First-principles data

ThPtSi [P63/mmc] by r2SCAN → ΔE_f -1.25 eV per atom
ThBe2Ge2 [I4/mmm] by the learned potential PET-MAD, at its own relaxed structure and not DFT's → mean atomic volume of the MLFF-optimized structure 16.24 Å^3/atom, formation energy from a machine learning potential at its own optimized geometries -0.357 eV per atom, energy relative to competing phases from a machine-learning potential at its own optimized geometries 67 meV/atom
Pd2PtH2 [Imm2] by r2SCAN → D_calc 12.96 g/cc, decomposition energy ΔE_d (compound minus competing phases) 26 meV/atom, crystal binding energy relative to isolated atoms 3.77 eV per atom, density of states at the Fermi level 0.239 per eV per atom
BaCaGe [P63/mmc] by PBE → D_calc 4.22 g/cc, decomposition energy ΔE_d (compound minus competing phases) 165 meV/atom, crystal binding energy relative to isolated atoms 2.94 eV per atom, density of states at the Fermi level 0.09 per eV per atom
Ba2AsBr [R-3m] by r²SCAN+rVV10 → calculated derivative of the energy gap with respect to ln V 2.59 eV, band gap pressure coefficient -90.3 meV per GPa, calculated dE_g^dir/d ln V 2.59 eV
Rb3MoO4F [R3m] by DD-r²SCANH with spin-orbit coupling → DD-r2SCANH minimum direct gap minus fundamental gap 0.00 eV
Sc2CBr2 [P-3m1] by derived from a calculation of effective masses (r²SCAN on HSE06+D3's structure, without spin-orbit coupling) → limited DOS mass of electrons calculated with r2SCAN 1.71 m_0
KAlSn [P4/nmm] by phonons alone in PBEsol, at 300 K → 300 K mean free path of conduction electrons 8.9 nm
CaIn2Te4 [Cccm] by r²SCAN+rVV10 → D_calc 5.46 g/cc, decomposition energy ΔE_d (compound minus competing phases) 29 meV/atom, crystal binding energy relative to isolated atoms 3.32 eV per atom
Rb7CaLu6F27 [Imm2] by HSE06 → calculated minimum direct band gap 6.01 eV
KBaRu4As4 [Cmmm] by r2SCAN → D_calc 6.81 g/cc, decomposition energy ΔE_d (compound minus competing phases) -5 meV/atom, crystal binding energy relative to isolated atoms 4.62 eV per atom, density of states at the Fermi level 0.43 per eV per atom
Na5(HPO4)(PO4) [Pmn21] by r2SCAN → mean atomic volume 13.2 Å^3/atom
sodium metaplumbate (Na2PbO3) [C2/m] by r2SCAN → ΔE_f -1.49 eV per atom [experiment: Na2PbO3 (phase not stated): formation enthalpy -205 kcal/mol (298 K)]
TiSiPo [P4/nmm] by r²SCAN+rVV10 → mean atomic volume 21.6 Å^3/atom
PdSbPo [R3] by PBEsol → ΔE_f -0.31 eV per atom
TaNbN2Cl2 [P21/m] by r²SCAN+rVV10 → localized surface plasmon resonance quality factor −ε_1/ε_2 at 633 nm 0.00, reflectance (633 nm) 29 %
Cs2PdAuI5 [Pmm2] by r²SCAN+rVV10 → mean atomic volume 40.2 Å^3/atom
NH4GeH2Cl [P-1] by r²SCAN+rVV10 → ΔE_f -0.41 eV per atom
BaPt2Zn3In6 [P6/mmm] by r2SCAN → net magnetization 0.00 Bohr magnetons per atom
antimony chloride oxide (SbOCl) [Pnma] by HSE06 → calculated minimum direct band gap 3.33 eV
BaTeCl6 [R-3] by HSE06 → calculated band gap 3.66 eV
HgGe6Si12N24 [P-6] by r2SCAN → ΔE_f -0.80 eV per atom
α-zirconium nitride bromide by HSE06 → calculated minimum direct band gap 2.88 eV
alpha-titanium(II) oxide [C2/m] by r²SCAN+rVV10 → ΔE_f -2.81 eV per atom [experiment: formation enthalpy -542.6 kJ/mol, or -2.812 eV/atom (298 K, Kubaschewski thermochemical tables)]
Pd5TlP3 [Cmcm] by r2SCAN → mean atomic volume 17.1 Å^3/atom
Nb3Re [Immm] by PBEsol → mean atomic volume 16.6 Å^3/atom
CsBrCl4 [C2/m] by HSE06 → calculated band gap 3.51 eV
NbSeS [P63mc] by PBEsol → ΔE_f -1.01 eV per atom
zirconium diphosphide (ZrP2) [Pnma] by r²SCAN+rVV10 → calculated band gap 0.00 eV
Li9Y [R-3m] by PBEsol → D_calc 1.13 g/cc, density of states at the Fermi level 0.57 per eV per atom
AuSiP [R3m] by HSE06 → net magnetization 0.00 Bohr magnetons per atom
Na2Nb4O11 [Cmm2] by r2SCAN → calculated minimum direct band gap 3.28 eV [experiment: Na2Nb4O11 (C2/c): band gap 3.6 eV (powder)]